Calculated properties

According to PBE+D3(BJ), TaMoS4 (space group P-6m2) (+2% biaxial strain in the (0001) plane) has a lattice constant a of 3.292 Å, a lattice constant c of 11.93 Å, a density of 6.005 g/cm³, a mean distance to the nearest neighbour of 2.449 Å, a shortest distance from Ta to its first shell of neighbours of 2.466 Å and a longest distance from Ta to its first shell of neighbours of 2.466 Å.

At the GGA-PBEsol level, monoclinic TiSiN2O (space group Cc) (uniaxially strained by -1% along [001]) shows a lattice constant a of 9.558 Å, a lattice constant b of 5.829 Å, a lattice constant c of 5.035 Å, a density of 2.841 g/cm³, a mean distance to the nearest neighbour of 1.709 Å and a shortest distance from Ti to its first shell of neighbours of 1.811 Å.

According to GGA-PBEsol, Li4NbO4 (space group I4/m) has a lattice constant a of 7.634 Å, a lattice constant c of 3.257 Å, a density of 3.231 g/cm³ and a mean distance to the nearest neighbour of 1.924 Å.

At the GGA-PBE level, GaAlN2 (space group P3m1) shows a lattice constant a of 3.172 Å, a lattice constant c of 5.143 Å, a density of 4.623 g/cm³, a mean distance to the nearest neighbour of 1.922 Å, a shortest distance from N to its first shell of neighbours of 1.908 Å and a longest distance from N to its first shell of neighbours of 1.984 Å.

As measured, unstrained K2PtC2 (P-3m1) has a = 5.123 Å (298 K, neutron powder diffraction). At the GGA-PBEsol level, trigonal K2PtC2 (space group P-3m1) ((11-20) plane strained biaxially by +1.5%) shows a lattice constant a of 5.125 Å, a lattice constant c of 5.260 Å, a density of 4.181 g/cm³, a mean distance to the nearest neighbour of 2.103 Å, a shortest distance from Pt to its first shell of neighbours of 1.989 Å and a longest distance from Pt to its first shell of neighbours of 1.989 Å.

At the GGA-PBEsol level, Mg3CdS4 (space group P-43m) (-4.5% biaxial strain in the (111) plane) shows a lattice constant a of 5.599 Å, a density of 2.981 g/cm³, a mean distance to the nearest neighbour of 2.410 Å, a shortest distance from Mg to its first shell of neighbours of 2.398 Å, a longest distance from Mg to its first shell of neighbours of 2.429 Å and a strain normal to the (111) plane of 3.851 %.

According to rev-vdW-DF2, MnFeBr6 (space group R3) (+1.2% biaxial strain in the (0001) plane) has a lattice constant a of 6.454 Å, a lattice constant c of 17.86 Å, a density of 4.562 g/cm³, a mean distance to the nearest neighbour of 2.509 Å, a shortest distance from Br to its first shell of neighbours of 2.501 Å and a longest distance from Br to its first shell of neighbours of 2.561 Å.

According to GGA-PBE, tetragonal ordered Hf0.5Ti0.5C (space group P4/mmm) has a lattice constant a of 3.199 Å, a lattice constant c of 4.507 Å, a density of 9.014 g/cm³ and a mean distance to the nearest neighbour of 2.254 Å.

According to GGA-PBEsol, Pt2PdNiSi4 (space group Pm) has a lattice constant a of 5.442 Å, a lattice constant b of 3.507 Å, a lattice constant c of 5.890 Å, a density of 9.860 g/cm³, a mean distance to the nearest neighbour of 2.371 Å and a β of the conventional cell of 90.23 °.

According to GGA-PBE, orthorhombic TiRuIr2O8 (space group Cmm2) (uniaxially strained by +1.6% along [010]) has a lattice constant a of 6.465 Å, a lattice constant b of 6.598 Å, a lattice constant c of 6.176 Å, a density of 8.337 g/cm³, a mean distance to the nearest neighbour of 1.981 Å and a shortest distance from O to its first shell of neighbours of 1.976 Å.

At the GGA-PBEsol level, Cu2SiO4 (space group I41/amd) (-0.75% uniaxial strain along [001]) shows a lattice constant a of 5.402 Å, a lattice constant c of 10.07 Å, a density of 4.952 g/cm³, a mean distance to the nearest neighbour of 1.728 Å, a shortest distance from O to its first shell of neighbours of 1.648 Å and a longest distance from O to its first shell of neighbours of 1.648 Å.

Experimentally, Cu2ZnSiS4 (Pmn21) has a = 7.437, b = 6.4, c = 6.139 Å (296 K, diffraction, on the paper's own axes). Experimentally, unstrained Cu2ZnSiS4 (orthorhombic, Pmn21) has a density of 3.94 g/cm³. According to GGA-PBEsol, wurtz-stannite Cu2ZnSiS4 ((001) plane strained biaxially by -2.4%) has a lattice constant a of 7.109 Å, a lattice constant b of 6.220 Å, a lattice constant c of 6.188 Å, a density of 4.234 g/cm³, a mean distance to the nearest neighbour of 2.181 Å and a shortest distance from S to its first shell of neighbours of 2.128 Å.

In experiments on unstrained SiO2 (amorphous, silica glass), the density is 2.21 g/cm³. According to GGA-PBE, orthorhombic SiO2 (space group Imma) ((100) plane strained biaxially by +1.6%) has a lattice constant a of 5.221 Å, a lattice constant b of 9.838 Å, a lattice constant c of 9.073 Å, a density of 1.713 g/cm³, a mean distance to the nearest neighbour of 1.627 Å and a shortest distance from O to its first shell of neighbours of 1.625 Å.

At the r²SCAN level, monoclinic TiTaAl2 (space group C2/m) (uniaxially strained by +1.5% along [010]) shows a lattice constant a of 11.80 Å, a lattice constant b of 4.055 Å, a lattice constant c of 9.072 Å, a density of 7.202 g/cm³, a mean distance to the nearest neighbour of 2.816 Å and a shortest distance from Ta to its first shell of neighbours of 2.815 Å.

At the GGA-PBEsol level, tetragonal AgInO (space group P4/mmm) (at 2.5 GPa) (remark: doubtful) shows a lattice constant a of 3.319 Å, a lattice constant c of 4.472 Å and a mean distance from the In site to its 4 nearest neighbours of 2.347 Å.

At the GGA-PBE level, tetragonal Zr6Mn7Ga8Sn8 (space group I4/mmm) shows a lattice constant a of 9.105 Å and a lattice constant c of 13.18 Å.

According to GGA-PBE, monoclinic ordered Ta0.5Nb0.5P (space group Cm) has a lattice constant a of 11.90 Å, a lattice constant b of 3.336 Å, a lattice constant c of 6.690 Å, a density of 8.750 g/cm³, a mean distance to the nearest neighbour of 2.537 Å and a β of the conventional cell of 106.3 °.

According to GGA-PBEsol, trigonal TiSiC2 (space group P3m1) has a lattice constant a of 3.183 Å, a lattice constant c of 21.19 Å, a density of 3.570 g/cm³ and a mean distance to the nearest neighbour of 1.931 Å.

At the r²SCAN level, orthorhombic KNaNiF4 (space group Fmm2) ((110) plane strained biaxially by +2%) shows a lattice constant a of 5.684 Å, a lattice constant b of 5.486 Å, a lattice constant c of 12.65 Å, a density of 3.313 g/cm³, a mean distance to the nearest neighbour of 2.134 Å and a shortest distance from K to its first shell of neighbours of 2.493 Å.

At the GGA-PBE level, trigonal Ge4SnC3 (space group P3m1) ((0001) plane strained biaxially by +1.5%) shows a lattice constant a of 3.566 Å, a lattice constant c of 12.06 Å, a density of 5.564 g/cm³, a mean distance to the nearest neighbour of 2.009 Å, a shortest distance from Sn to its first shell of neighbours of 2.204 Å and a longest distance from Sn to its first shell of neighbours of 2.204 Å.

According to LDA, orthorhombic Mn2PtNi (space group Pmmm) (remark: doubtful) has a lattice constant a of 2.549 Å, a lattice constant b of 3.597 Å, a lattice constant c of 4.974 Å, a density of 13.24 g/cm³, a mean distance to the nearest neighbour of 2.273 Å and a shortest distance from Pt to its first shell of neighbours of 2.487 Å.

According to GGA-PBE, orthorhombic CaPbSn2O6 (space group Amm2) (at 2 GPa) has a lattice constant a of 4.138 Å, a lattice constant b of 8.062 Å, a lattice constant c of 8.071 Å, a density of 7.162 g/cm³, a mean distance to the nearest neighbour of 2.152 Å and a shortest distance from Pb to its first shell of neighbours of 2.497 Å.

According to rev-vdW-DF2, monoclinic W2SnMoSe4Te4 (space group Cm) ((100) plane strained biaxially by -1%) has a lattice constant a of 28.54 Å, a lattice constant b of 3.446 Å, a lattice constant c of 6.018 Å, a density of 7.995 g/cm³, a mean distance to the nearest neighbour of 2.649 Å and a shortest distance from Mo to its first shell of neighbours of 2.574 Å.

At the GGA-PBE level, hexagonal Pd6Ge2Si (space group P-62m) shows a lattice constant a of 6.697 Å, a lattice constant c of 3.489 Å, a density of 9.949 g/cm³, a mean distance to the nearest neighbour of 2.524 Å, a shortest distance from Si to its first shell of neighbours of 2.454 Å and a longest distance from Si to its first shell of neighbours of 2.616 Å.

According to GGA-PBEsol, monoclinic ordered Ge1.5Si1.5N4 (space group Pm) (uniaxially strained by -0.5% along [001]) has a lattice constant a of 7.859 Å, a lattice constant b of 3.008 Å, a lattice constant c of 7.819 Å, a density of 4.270 g/cm³, a mean distance to the nearest neighbour of 1.768 Å and a shortest distance from Ge to its first shell of neighbours of 1.818 Å.

At the GGA-PBE level, PrCrC4 (space group Cmmm) shows a lattice constant a of 6.221 Å, a lattice constant b of 13.33 Å and a lattice constant c of 3.493 Å.

According to GGA-PBEsol, WReO6 (space group P4/mmm) (at 3 GPa) has a lattice constant a of 5.325 Å, a lattice constant c of 3.764 Å, a density of 7.252 g/cm³, a mean distance to the nearest neighbour of 1.869 Å, a shortest distance from O to its first shell of neighbours of 1.861 Å and a longest distance from O to its first shell of neighbours of 1.904 Å.

According to GGA-PBEsol, orthorhombic CdZn2O3 (space group Imm2) ((001) plane strained biaxially by +1%) has a lattice constant a of 3.345 Å, a lattice constant b of 10.15 Å, a lattice constant c of 4.663 Å, a density of 6.111 g/cm³, a mean distance to the nearest neighbour of 2.008 Å and a shortest distance from Zn to its first shell of neighbours of 1.968 Å.

At the GGA-PBEsol level, NbVO5 (space group Cm) (-3.6% biaxial strain in the (001) plane) shows a lattice constant a of 11.86 Å, a lattice constant b of 3.568 Å, a lattice constant c of 4.182 Å, a density of 4.203 g/cm³, a mean distance to the nearest neighbour of 1.745 Å and a shortest distance from Nb to its first shell of neighbours of 1.755 Å.

According to PBE+D3(BJ), monoclinic ordered Hf0.5Zr0.5Se1.25Te0.75 (space group Pm) ((100) plane strained biaxially by +2.4%) has a lattice constant a of 9.005 Å, a lattice constant b of 3.858 Å, a lattice constant c of 9.324 Å, a density of 6.754 g/cm³, a mean distance to the nearest neighbour of 2.722 Å and a shortest distance from Zr to its first shell of neighbours of 2.668 Å.

At the GGA-PBE level, Mo2CoNiP2 (space group P-62m) (at 1.5 GPa) shows a lattice constant a of 5.797 Å, a lattice constant c of 7.545 Å, a density of 8.427 g/cm³, a mean distance to the nearest neighbour of 2.281 Å, a shortest distance from Ni to its first shell of neighbours of 2.209 Å and a longest distance from Ni to its first shell of neighbours of 2.816 Å.

Measurements on unstrained HfRhGe (P-62m) find a = 6.591, c = 3.882 Å (X-ray powder diffraction). According to r²SCAN, hexagonal HfRhGe (space group P-62m) ((0001) plane strained biaxially by +0.75%) has a lattice constant a of 6.621 Å, a lattice constant c of 3.875 Å, a density of 11.99 g/cm³, a mean distance to the nearest neighbour of 2.612 Å, a shortest distance from Ge to its first shell of neighbours of 2.533 Å and a longest distance from Ge to its first shell of neighbours of 2.810 Å.